{"formula": "Cu3Mg2O5", "sg": "R3m", "xc": "GGA-PBEsol", "V/N [A^3/atom]": 11.4}
{"formula": "wurtzite indium monoantimonide", "lab value": "InSb (F-43m): volume = 33.98 Å³/atom (diffraction)", "xc": "r²SCAN", "V/N [A^3/atom]": 35.2}
{"formula": "O12SeW3", "sg": "Pmm2", "xc": "PET-MAD-S 1.6 (machine-learned potential)", "V/N [A^3/atom]": 13.5}
{"formula": "Co3Fe5Pt2", "sg": "R-3m", "xc": "GGA-PBE", "net magnetization [μ_B/atom]": 2.09}
{"formula": "Co2OS", "sg": "R-3m", "case": "spins antiparallel between neighbouring (0001) planes", "xc": "DFT-LDA", "net magnetization [μ_B/atom]": 0.00}
{"formula": "h-magnesium monoxide", "sg": "P63/mmc", "case": "at 4 GPa", "lab value": "MgO (magnesia, Fm-3m) at ambient pressure: band gap = 7.8 eV", "xc": "PBE0@PBE", "theoretical smallest direct gap [eV]": 5.872}
{"formula": "GaSe", "sg": "P-6m2", "case": "+1.2% uniaxial strain along [11-20]", "lab value": "unstrained GaSe (2H epsilon layered hexagonal, P-6m2): smallest direct gap = 2.02 eV (300 K, optical absorption)", "xc": "HSE06@PBE", "theoretical smallest direct gap [eV]": 1.402}
{"formula": "Ga2SeTe", "sg": "P3m1", "lab value": "GaTe0.5Se0.5 (alloy, monoclinic, C2/m): band gap = 1.8 eV (nanostructure, photoluminescence)", "xc": "HSE06@PBE", "theoretical band-gap energy [eV]": 0.62}